We ran MACE-MPA-0 (machine-learned potential) on Pd3Ni3Zn2N2 [P4mm, No. 99] and found that its volume is 12 Å³ per atom.
When LiSr2InSb2 [Pmn21] is calculated with PET-MAD-S 1.6 (machine-learned potential), the volume is 31 Å³ per atom.
When CoNiSi4 [R-3m] is calculated with CHGNet 0.3.0 (machine-learned potential), the volume is 13 Å³ per atom.
When NbZr2Mo3N6 [P3m1, No. 156] is calculated with GGA-PBE, the volume is 11 Å³ per atom.
We ran SevenNet-l3i5 (machine-learned potential) on face-centered cubic Ta and found that its volume is 19 Å³ per atom. When Ta (P-421m) is measured, the volume is 18.41 Å³/atom (diffraction).
We ran PET-MAD-S 1.6 (machine-learned potential) on brookite TiO2 [Pbca] (-0.8% biaxial strain in the (010) plane) and found that its volume is 11 Å³ per atom. Experimentally, unstrained TiO2 (Pbca) has a volume of 10.72 Å³/atom (diffraction).
We ran PET-OMat-S (machine-learned potential) on NaNbO3 [R3c] and found that its volume is 13 Å³ per atom. Measurements on NaNbO3 (R3c) find a volume of 11.93 Å³/atom (84 K, diffraction).
We ran PET-OMat-S (machine-learned potential) on LiGa [Fd-3m] and found that its volume is 15 Å³ per atom. Measurements on it find a volume of 14.67 Å³/atom (diffraction).
When ZrNiSi2 [Pmn21, No. 31] (ε_biax = +1% in the (001) plane) is calculated with MACE-MPA-0 (machine-learned potential), the volume is 14 Å³ per atom.
When cubic perovskite SrZrO3 is calculated with GGA-PBEsol, the volume is 14 Å³ per atom. Experiment gives SrZrO3 (Pnma) a volume of 13.79 Å³/atom (diffraction).
When TaVCSi [R3m, No. 160] is calculated with GGA-PBE, the volume is 13 Å³ per atom.
When MnCoPtNi [Pmmm, No. 47] is calculated with PET-OMat-S (machine-learned potential), the volume is 13 Å³ per atom.